Compound	Space group	System	Functional	Remark	Volume [Å³/atom]	experimental value
C2NbV	Pmmn, no. 59	(4+4) SL	HISS	-	9.8	-
BaCuO3Sr	Pmmm, no. 47	(1+1) SL	r2SCAN	-	15.8	-
SSeZr	P2/m, no. 10	-	vdW-DF3-opt1	-	23.5	-
UCo2Ni2Sn	P-4m2	2 + 2 superlattice	PBEsol	-	13.7	-
Bi2HgNa2Sr2Zn	P-4m2, no. 115	(1+1) SL	r2SCAN	-	30.2	-
B2Cr2Ni	Immm, no. 71	-	MACE-MPA-0 (machine-learned potential)	-	8.7	-
Au10CrTi	Pmma, no. 51	(2+2) SL	r2SCAN	-	17.3	-
In8S2SeTe	Pmm2, no. 25	(2+2) SL	HSE12s	-	27.0	-
Co2CuO4Pt	P2/c, no. 13	(2+2) SL	vdW-DF3-opt2	-	10.1	-
Bi4Te2S	R-3m	-	LDA	-	31.1	-
Ti2NbMo3	C2/m	-	PBEsol	-	15.8	-
CoMoTiW	Imm2, no. 44	-	HSE06	-	14.9	-
Hf3Zr3FeSe2	P31m	2 + 2 superlattice	HSE06	-	18.9	-
HfMoTa2O8	P2/m	2 + 2 superlattice	r²SCAN+D3(BJ)	-	12.8	-
Cs2I6Mo	P-3m1, no. 164	-	r2SCAN	-	43.3	-
Ga2O8PV	P-4, no. 81	(2+2) SL	r2SCAN	-	16.6	-
AlPt2	I4/mmm, no. 139	-	r²SCAN+SOC	-	14.5	-
AuIn	P63/mmc, no. 194	-	HSE06	-	22.6	-
AsDy2O8V	I-4m2, no. 119	(1+1) SL	MACE-MPA-0 (machine-learned potential)	-	13.7	-
bcc metallic silver	-	-	EAM (force field)	-	17.7	Ag (Fm-3m): volume 17.06 Å³/atom (diffraction)
ordered NiZr0.5Ti0.5	Pm, no. 6	(1+1) SL	EAM (force field)	doubtful: it relaxed to a cell whose proportions differ from the given one's by over 8%	14.9	-
CNNbZr	Pmma, no. 51	-	HSE06	-	11.5	-
GdCuSi	P63/mmc	-	MACE-MPA-0 (machine-learned potential)	-	19.2	-
AlGaSn4Y4	Pmmn, no. 59	(2+2) SL	r2SCAN	-	25.5	-